DFT results

1. Nb-Co compound NbCo5 (space group #15), Ni substitutional on Co (next to 10 Co and 2 Nb), 1/30 substitution: r2SCAN N(E) within ~0.4 eV of EF 0.961 states/eV per atom, spin polarization P close to the Fermi level -53.20 %, total spin moment ms of the cell 40.12 Bohr magnetons, highest spin magnetic moment among all atomic sites 1.673 Bohr magnetons
2. hafnium selenide Hf5Se4 (space group #87): HSE06 N(E) within ~0.4 eV of EF 0.382 states/eV per atom
3. La3CoBi (space group I4/mcm), (100) surface, 3.7 Å film: r2SCAN work function 2.11 eV
4. Ca2MgNi2O6 (space group Amm2): r2SCAN N(E) within ~0.4 eV of EF 0.237 states/eV per atom, spin polarization P close to the Fermi level 52.23 %, highest spin magnetic moment among all atomic sites 0.916 Bohr magnetons
5. BaSnSO2 (space group #123): SevenNet-l3i5 (machine-learned potential) (remark: doubtful: the cell and its end members may not have kept one structure) BaSnO3–BaSnS3 mixing energy (Pm-3m endmembers as reference) 189.2 meV/atom
6. hafnium sulfide Hf2S (space group #194): vdW-DF-C09 N(E) within ~0.4 eV of EF 0.469 states/eV per atom
7. IrPt8 (space group I4/mmm), (100) surface, 8.3 Å film: WC N(E) within ~0.2 eV of EF 1.943 states/eV per atom
8. copper tin sulfide Cu2SnS3 (space group #44): r2SCAN atomic volume 20.0 Å^3/atom; vs measured: Cu2SnS3 (Cc): volume = 20.06 Å³/atom (293 K, diffraction)